Simulation summary

## S$_{10}$Sn$_3$Ti$_2$ [C2/m], +1.5% [010] uniaxial strain
PBE+D3(BJ) results
E$_{strained}$ − E$_{unstrained}$: 1.734 meV atom⁻¹
stress along the uniaxial loading direction (positive for tension): 1.816 GPa

## ordered Sc$_{0.5}$In$_{0.5}$N [R-3m]
r2SCAN results
ΔE vs. P3m1 order: 9.276 meV atom⁻¹

## AlN (aluminum nitride), under biaxial strain of +1.5% in the (0001) plane, other dimensions fixed
PBEsol results
E$_{strained}$ − E$_{unstrained}$: 7.316 meV atom⁻¹
direction-averaged in-plane stress σ$_{ip}$ (positive for tension): 7.238 GPa

## Cu2PdAuCe4 [Pmmm, #47]
PBEsol results
average DOS within approximately ±0.2 eV of the Fermi level: 2.279 states/eV per atom

## AsGa$_4$P$_2$Sb [Cm]
PBE results
formation enthalpy: -0.3 eV/atom

## Al$_2$BaIn$_2$ [Imm2], under biaxial strain of +3.6% in the (001) plane, other dimensions fixed
PBEsol results
theoretical energy gap: 0.0 eV

## AsClGa$_2$ [Pmn2$_1$], +1% equibiaxial strain in (001)
PET-MAD-S 1.6 (machine-learned potential) results
volume: 27 Å³/atom

## ordered GaP$_{0.2}$As$_{0.8}$ [I-4], under biaxial strain of +1.5% in the (001) plane, other dimensions fixed
PBE results
E$_{strained}$ − E$_{unstrained}$: 4.588 meV atom⁻¹
direction-averaged in-plane stress σ$_{ip}$ (positive for tension): 2.072 GPa

## Cd$_2$Ta$_2$O$_7$ (cadmium pyrotantalate) [Fd-3m], applied [001]–[110] shear of +6.75%
PBEsol results
E$_{strained}$ − E$_{unstrained}$: 16.72 meV atom⁻¹
shear stress component: 6.201 GPa

## fluorite-type PtSn$_2$
PBEsol results
volume: 22 Å³/atom
measured: volume = 22.19 Å³/atom (diffraction)

## SSeTi [P3m1]
PBE+D3(BJ) results
remark: without LO-TO splitting
highest phonon wavenumber at q = 0 (without LO–TO splitting): 358 cm⁻¹

## Ge3Si [P3m1], -1% uniaxial strain along [0001]
LDA results
volume: 21 Å³/atom

## Al$_2$BiO$_6$Sc [I-42m], at a pressure of 2.5 GPa
LDA results
volumetric change: -1.109 %

## hcp Cd [P63/mmc]
r2SCAN+SOC results
bulk modulus B: 49 GPa
measured: bulk modulus = 47.1 GPa

## BrI$_2$PbTl [P2$_1$/m]
PBEsol results
D$_{calc}$: 5.684 g/cm^3
avg. NN distance r$_{NN}$: 3.133 Å
length of lattice vector a: 4.413 Å
b lattice parameter: 16.96 Å
unit-cell edge length c: 5.819 Å
∠(a, c) of the conventional cell: 90.58 deg

## ordered W$_{0.5}$Mo$_{0.5}$Se$_2$, nanosheet
r2SCAN results
ionization potential: 5.4 eV

## alpha-quartz SiO2 [P3221], -2.4% uniaxial strain along [0001]
HSE06@PBE results
theoretical energy gap: 7.6 eV
measured: unstrained SiO2 (α-quartz, P3121): band gap = 8.9 eV

## TiAl (titanium aluminide) [P-6m2], +1% equibiaxial strain in (0001)
EAM (force field) results
volume: 17 Å³/atom

## B$_4$Fe$_7$Mn [Cmm2]
PET-OMat-S (machine-learned potential) results
formation enthalpy: -0.3 eV/atom

## Ge$_3$N$_8$SiSn$_2$ [C2/m], +0.8% [100] uniaxial strain
PBEsol results
length of lattice vector a: 10.38 Å
b lattice parameter: 5.986 Å
unit-cell edge length c: 5.958 Å
D$_{calc}$: 6.539 g/cm^3
avg. NN distance r$_{NN}$: 1.950 Å
shortest Si nearest-neighbour distance: 1.943 Å

## Al$_2$IrPt [P4/mmm], +1% equibiaxial strain in (001)
PBE results
length of lattice vector a: 2.927 Å
unit-cell edge length c: 6.707 Å
D$_{calc}$: 12.76 g/cm^3
avg. NN distance r$_{NN}$: 2.643 Å
shortest Al nearest-neighbour distance: 2.621 Å
maximum distance from Al to its first-shell neighbors: 2.927 Å

## AgCs$_2$F$_6$Y [Fm-3m], +4.5% equibiaxial strain in (110)
PBE results
remark: doubtful
reciprocal of the direction-averaged inverse hole effective mass: 2.322 m_e

## MgZn3O4 [Cm], +2.4% biaxial strain in the (100) plane
rigid-ion Morse (force field) results
volume: 12 Å³/atom

## AlCu$_3$In$_2$O$_6$ [C2/m], +3% equibiaxial strain in (001)
PBEsol results
direction-averaged in-plane stress σ$_{ip}$ (positive for tension): 7.563 GPa

## HfO$_6$Sr$_2$Zr [I4/m]
HSE06@PBE results
theoretical E$_g$^dir: 5.849 eV

## CeNi4Ge [Cmmm]
PBE results
formation enthalpy: -0.5 eV/atom

## ordered InP$_{0.75}$As$_{0.25}$ [R-3m]
r2SCAN results
average DOS within approximately ±0.2 eV of the Fermi level: 0.469 states/eV per atom

## BaGe$_2$MgO$_8$Sr$_2$ [P-3m1]
PBE results
volume: 14 Å³/atom

## MnFePtPd9 [P3m1], on the lattice of MnFePtNi9
PBEsol results
average DOS within approximately ±0.4 eV of the Fermi level: 0.932 states/eV per atom
spin polarization P close to the Fermi level: 6.60 %
highest spin moment of any atom: 3.170 μ_B

## Cl$_6$Cs$_2$CuGa [P-3m1]
PBEsol results
remark: without LO-TO splitting
highest phonon wavenumber at q = 0 (without LO–TO splitting): 279 cm⁻¹

## CoO$_6$Zn$_5$ [P3m1], +1% equibiaxial strain in (0001)
PBEsol results
length of lattice vector a: 3.255 Å
unit-cell edge length c: 15.53 Å
D$_{calc}$: 5.614 g/cm^3
avg. NN distance r$_{NN}$: 1.971 Å
shortest Co nearest-neighbour distance: 1.951 Å
maximum distance from Co to its first-shell neighbors: 1.966 Å

## Fe2Co3Ni3 [P4mm]
EAM (force field) results
G$_{Hill}$: 60.44 GPa
Young's modulus (Voigt–Reuss–Hill average): 161.1 GPa
elastic modulus C$_{11}$: 193.8 GPa
elastic modulus C$_{12}$: 143.9 GPa
elastic modulus C$_{13}$: 143.5 GPa
elastic modulus C$_{33}$: 193.1 GPa